We ran PBEsol on trirutile MgTa2O6 (+2.4% uniaxial strain along [001]) and found that its harmonic mean of the directional hole effective masses is 1.861 mₑ, its E_strain is 6.192 meV per atom and its uniaxial stress σ (positive in tension) is 7.342 GPa.

We ran PBE on ordered Zn0.5Hg0.5Te [R3m, no. 160] and found that its atomic volume is 32.9 Å^3/atom.

We ran PBE on CaMn2Al9 [P6/mmm] and found that its highest spin moment of any atom is 0.000 μ_B.

We ran PBEsol on TiO2 [Pbcn, no. 60] (on the lattice of SnO2) (remark: without LO-TO splitting) and found that its top zone-centre optical mode is 700 cm-1. Measurements on unstrained TiO2 (rutile, P42/mnm) find a highest zone-centre phonon of 826 cm⁻¹ (Raman-active B2g mode).

We ran PBE+D3(BJ) on a 2D slab of Sb2SSeI2 (-3% biaxial strain in its plane) and found that its CBM depth below vacuum is 4.28 eV.

When NaAgBr2 [P4/mmm] (on the lattice of NaAgCl2) is calculated with r2SCAN, the calculated minimum vertical band gap is 3.663 eV.

We ran r2SCAN+D3(BJ) on ordered Ga0.5Al0.5BN2 [Pmm2, no. 25] and found that its calculated minimum vertical band gap is 3.381 eV.

When PbZnS2 [P3m1, no. 156] is calculated with revPBE (remark: doubtful: the cell is unstable against strain in DFT), the C11 is 60.35 GPa, the C12 is 24.39 GPa, the C13 is 20.87 GPa, the C33 is 42.39 GPa and the C44 is -10.01 GPa.

When Pb2Mn2Si2O9 [C2221, no. 20] is calculated with PBE+U, the calculated lowest unoccupied minus highest occupied band energy on the Brillouin-zone sampling grid (can exceed the band gap, 0 if smaller than 0.1 eV) is 0.99 eV.

When Al5GaP6 [P31m, no. 157] is calculated with PBE+D3 (remark: doubtful: it includes the strain energy of another functional's geometry), the ΔEf is -0.60 eV per atom.

We ran MS2 on ordered Si0.5Ge0.5 [R-3m, no. 166] (+2% biaxial strain in the (0001) plane) and found that its calculated Eg is 0.67 eV. In experiments on Si0.5Ge0.5 (alloy, amorphous), the optical gap is 1.45 eV (film, hydrogenated a-Si,Ge:H, about 50 at.% Ge, glow discharge, Tauc plot).

We ran PBE on SnCd3Se2Te2 [C2/m] and found that its ΔEf is -0.39 eV per atom.

When Ga8P3NAs4 [R3m, no. 160] is calculated with MACE-MPA-0 (machine-learned potential), the C44 is 32.92 GPa, the Hill-averaged Poisson ratio is 0.286, the Vickers hardness HV from an empirical formula is 5.539 GPa, the polycrystalline longitudinal sound velocity is 5.066 km s⁻¹, the aggregate shear-wave velocity VS is 2.772 km s⁻¹ and the elastic Debye temperature θD is 333.7 K.

We ran PBE on hcp Ir [P63/mmc] and found that its atomic volume is 14.6 Å^3/atom. Experiment gives Ir (Fm-3m) a volume of 14.15 Å³/atom (diffraction).

When La2ScAlO6 [R-3] is calculated with BLYP (remark: doubtful: it includes the strain energy of another functional's geometry), the ΔEf is -3.58 eV per atom.

We ran PBE on Tl2La2Sb2O [Imm2, no. 44] and found that its ΔEf is -1.13 eV per atom.

We ran PBEsol on ordered In0.5Ga0.5Sb [P3m1, no. 156] and found that its atomic volume is 31.5 Å^3/atom.

When ordered In0.6Al0.2Ga0.2As [Cm, no. 8] (-1% uniaxial strain along [010]) is calculated with PET-MAD-S 1.6 (machine-learned potential), the E_strain is 0.661 meV per atom and the uniaxial stress σ (positive in tension) is -0.816 GPa.

We ran r2SCAN on VCoSi [F-43m] and found that its lowest ω_opt(Γ) (< 0 if imaginary) is 306.7 cm-1, its direction-averaged optical dielectric constant is 24.49, its mean long-wavelength refractive index is 4.949 and its ne − no is 0.000.

We ran MACE-MPA-0 (machine-learned potential) on TaWCo6 [P-6m2] (-1.2% biaxial strain in the (11-20) plane) and found that its atomic volume is 11.8 Å^3/atom.

We ran PBE+D3(BJ) on Cu6InSn [P4/mmm] (+0.5% biaxial strain in the (001) plane) (remark: doubtful) and found that its E_strain is 0.415 meV per atom.

We ran SevenNet-0 (machine-learned potential) on SnGe2S3 [I4/mmm, no. 139] and found that its lowest ω_opt(Γ) (< 0 if imaginary) is -149.4 cm-1.

When Sr2Pb2O3S [Fmm2, no. 42] is calculated with rev-vdW-DF2, the longest S–neighbour distance in the first coordination sphere is 2.861 Å.

We ran PET-OMat-S (machine-learned potential) on FeNiP [Pm, no. 6] (-2% biaxial strain in the (010) plane) and found that its atomic volume is 10.8 Å^3/atom.